Computed values

Mg2Zn3Se4Te (R3m), neutral point defect Te(Se) (site 4 of 4), 40-atom supercell by HSE06 => calculated widest gap in the density of states around E_F 1.611 eV, calculated occupied-unoccupied gap 1.611 eV
gamma-Si3N4 (Fd-3m), Pd substituting for Si (6-fold site), 16.7% Pd by HSE06 => calculated widest gap in the density of states around E_F 2.483 eV, calculated occupied-unoccupied gap 2.483 eV [lab value: undoped Si3N4 (cubic spinel, Fd-3m): band gap 4.8 eV (powder, soft X-ray absorption and emission spectroscopy)]
ordered AlP0.5As0.5 (Pca2_1), point defect Si(As), sublattice concentration 1/8 by HSE06 => calculated widest gap in the density of states around E_F 0.980 eV, calculated occupied-unoccupied gap 0.000 eV
rock-salt ZnO (Fm-3m), neutral O vacancy, 32-atom cell by HSE06 => calculated widest gap in the density of states around E_F 2.277 eV, calculated occupied-unoccupied gap 2.277 eV [lab value: undoped ZnO (hexagonal): band gap 3.3 eV (4 K, direct)]
Sr2CuF6 (Cmce), neutral point defect V(Sr), 36-atom supercell by DD-r2SCANH (remark: doubtful) => calculated widest gap in the density of states around E_F 5.708 eV, total magnetization of the cell 2 μ_B
Cs2NaCoF6 (R-3m), Mg substituting for Na, 1 in 4 by r2SCAN0 (remark: doubtful) => calculated widest gap in the density of states around E_F 3.716 eV
Mg2ZrO4 (C2/m), neutral point defect V(Zr), 42-atom supercell by HSE06 => calculated widest gap in the density of states around E_F 2.986 eV, calculated occupied-unoccupied gap 0.983 eV, total magnetization of the cell 4 μ_B, largest local spin magnetic moment μ_spin 0.795 μ_B
W3MoS2Se6 (Cm), Nb substituting for W (next to 6 Se), 1 in 6 by HSE06+D3(BJ) => calculated widest gap in the density of states around E_F 0.662 eV, calculated occupied-unoccupied gap 0.000 eV
BaPtAs2O8 (C2/m), Bi substituting for As, 1 in 6 by RS-DDH => calculated widest gap in the density of states around E_F 3.592 eV, calculated occupied-unoccupied gap 3.592 eV
Sr4BiTe2Br (I4/mmm), neutral point defect V(Br), 32-atom supercell by PBEsol => calculated widest gap in the density of states around E_F 0.221 eV, calculated occupied-unoccupied gap 0.221 eV
Ag2ZnCl4 (I-4) by SOGGA11 => calculated widest gap in the density of states around E_F 3.319 eV, calculated occupied-unoccupied gap 3.319 eV
TiAgF6 (P-1), neutral Cu interstitial, 32-atom cell by HSE06 (remark: doubtful) => calculated widest gap in the density of states around E_F 2.001 eV, total magnetization of the cell 1 μ_B
Ruddlesden-Popper Ba2ZrO4 (I4/mmm), Pb substituting for Zr, 1 in 5 by HSE06 => calculated widest gap in the density of states around E_F 4.533 eV, calculated occupied-unoccupied gap 4.533 eV
Ca2Bi2O7 (Imma), point defect Sb(Bi) (site 1 of 2), sublattice concentration 1/8 by HISS => calculated widest gap in the density of states around E_F 2.600 eV, calculated occupied-unoccupied gap 2.600 eV
Pb5CdS3Se3 (Pmm2), point defect N(S) (site 1 of 3), sublattice concentration 1/6 by HSE06 => calculated widest gap in the density of states around E_F 0.535 eV, calculated occupied-unoccupied gap 0.000 eV
MgCu2SiS4 (Pmn21), As substituting for Si, 1 in 4 by HSE06 => calculated widest gap in the density of states around E_F 1.403 eV, calculated occupied-unoccupied gap 0.688 eV, total magnetization of the cell 1 μ_B, largest local spin magnetic moment μ_spin 0.143 μ_B [lab value: undoped MgCu2SiS4 (orthorhombic, Pmn21): band gap 3.2 eV]
ordered In0.5Ga0.5F3 (P-31c), neutral point defect H(i), 48-atom supercell by r²SCAN => calculated widest gap in the density of states around E_F 5.217 eV, calculated occupied-unoccupied gap 0.000 eV
24R-SiC (R3m) by AM05 => calculated widest gap in the density of states around E_F 1.581 eV, calculated occupied-unoccupied gap 1.581 eV [lab value: band gap 2.73 eV (24R, indirect, exciton energy gap (exciton binding energy not added), low temperature, optical absorption and luminescence)]
Mg3CdZn2O6 (Pmm2), point defect Cu(Zn) (site 1 of 2), sublattice concentration 1/8 by HSE06 => calculated widest gap in the density of states around E_F 2.406 eV, calculated occupied-unoccupied gap 2.406 eV, total magnetization of the cell 1 μ_B, largest local spin magnetic moment μ_spin 0.782 μ_B
Cs2MnF5 (P4/mmm) by r2SCAN50 (remark: not the ground state) => calculated widest gap in the density of states around E_F 8.371 eV, calculated occupied-unoccupied gap 8.371 eV, largest local spin magnetic moment μ_spin 3.535 μ_B
Pb3O4 (Pbam), point defect Gd(Pb) (site 1 of 2), sublattice concentration 1/12 by PBEsol => calculated widest gap in the density of states around E_F 0.827 eV, calculated occupied-unoccupied gap 0.000 eV [lab value: undoped Pb3O4 (red lead, P42/mbc): band gap 2.25 eV]
InSnTe, point defect Ga(Sn) in a sheet, sublattice concentration 1/8 by HSE06 => calculated widest gap in the density of states around E_F 0.653 eV, calculated occupied-unoccupied gap 0.000 eV
AgZnGaSe3 (Cm), neutral point defect Ga(Ag), 36-atom supercell by GW (G0W0 from r2SCAN) => calculated widest gap in the density of states around E_F 1.476 eV, calculated occupied-unoccupied gap 1.476 eV
LiCuGa2Se4 (I-42m) by HSE06 => calculated widest gap in the density of states around E_F 1.602 eV, calculated occupied-unoccupied gap 1.602 eV
Ta2Cr2O11 (R-3m), H substituting for O (site 3 of 3), 1 in 22 by r2SCAN+rVV10 => calculated widest gap in the density of states around E_F 1.105 eV, calculated occupied-unoccupied gap 0.450 eV
SnI2O6F2, 2D form by HSE06 => calculated widest gap in the density of states around E_F 5.057 eV, calculated occupied-unoccupied gap 5.057 eV
InGa2Al2Sb5 (Cm), point defect Pb(Ga) (site 1 of 2), sublattice concentration 1/6 by HSE06 => calculated widest gap in the density of states around E_F 0.594 eV, calculated occupied-unoccupied gap 0.000 eV
K2PbCr2O8 (R-3m), neutral point defect V(Cr), 26-atom supercell by r²SCAN => calculated widest gap in the density of states around E_F 2.007 eV, calculated occupied-unoccupied gap 2.007 eV
Pb6S2SeTe3 (C2), neutral point defect V(Te) (site 1 of 3), 36-atom supercell by M11 => calculated widest gap in the density of states around E_F 4.782 eV, calculated occupied-unoccupied gap 4.782 eV
MgV4O10 (P-1), neutral point defect Vac(V) (4-fold site), 30-atom supercell by HSE06 => calculated widest gap in the density of states around E_F 2.942 eV, calculated occupied-unoccupied gap 2.942 eV, total magnetization of the cell 1 μ_B, largest local spin magnetic moment μ_spin 0.709 μ_B
ordered BeSe0.5Te0.5 (I-42d), point defect P(Se), sublattice concentration 1/16 by HSE06 => calculated widest gap in the density of states around E_F 2.800 eV, calculated occupied-unoccupied gap 0.000 eV
In7NiSe8 (P3m1), dopants on nearby sites by HISS (remark: doubtful) => calculated widest gap in the density of states around E_F 1.250 eV